- tetragonal B2 C1 Pt2 Sr1 (I4/mmm): DFT-LDA volume 13.1 Å^3/atom
- VNi2Si2 (P4/mbm): r2SCAN meta-GGA volume 11.5 Å^3/atom
- cubic beryllium telluride (F-43m), +1.5% [001] uniaxial strain: r2SCAN meta-GGA volume 22.9 Å^3/atom
- fcc metallic silver, -0.8% [111] uniaxial strain: EAM (force field) volume 17.0 Å^3/atom [observed: unstrained Ag (Fm-3m): volume 17.05 Å³/atom (293 K, diffraction)]
- tetragonal V1 W2 (I4/mmm): r2SCAN meta-GGA volume 14.9 Å^3/atom
- tetragonal Au1 Cu1 Ti1 (I4mm): MACE-MPA-0 (machine-learned potential) volume 15.3 Å^3/atom
- trigonal C4 Si1 Ta2 V1 (P3m1): DFT (PBEsol) volume 12.4 Å^3/atom
- Hg4SSeTe2 (I-42m), +2.4% uniaxial strain along [110]: PBEsol0+SOC volume 30.0 Å^3/atom